DFT results

## hexagonal Br2PPb2Rb in P-6m2, hexagonal, +2% (0001) biaxial strain
GW (G0W0@PBE) results
calculated minimum direct energy gap: 0.454 eV

## Ta2Ru2CN3 in C2/m
MACE-MPA-0 (machine-learned potential) results
remark: doubtful: it relaxed to a cell whose proportions differ from the given one's by over 8%
lowest ω_opt(Γ) (< 0 if imaginary): -258.1 cm-1

## ScBi2FeO6 in R3
PBEsol results
atomic volume: 12.9 A^3/atom

## trigonal ordered In0.5Sc0.5N in P3m1, trigonal
PBEsol results
remark: doubtful
hole effective mass m_h* harmonically averaged over directions: 0.607 m0

## B1 lead sulfide, under uniaxial strain of +3% in the [110] direction
PBE results
atomic volume: 27.4 A^3/atom
measured: unstrained PbS (Fm-3m): volume 26.15 Å³/atom (diffraction)

## rhombohedral AlCu in R-3m, rhombohedral, +1.6% (10-10) biaxial strain
PBE results
atomic volume: 14.0 A^3/atom
measured: unstrained AlCu (C2/m): volume 14.03 Å³/atom (diffraction)

## HfZr2Nb2N5 in Cm
PET-MAD-S 1.6 (machine-learned potential) results
lowest ω_opt(Γ) (< 0 if imaginary): 113.8 cm-1

## cubic AlB3Sb4 in P-43m, cubic, [001]–[110] shear strain: +2.25%
revTPSS results
energy relative to the unstrained structure: 1.997 meV per atom
τ: 1.409 GPa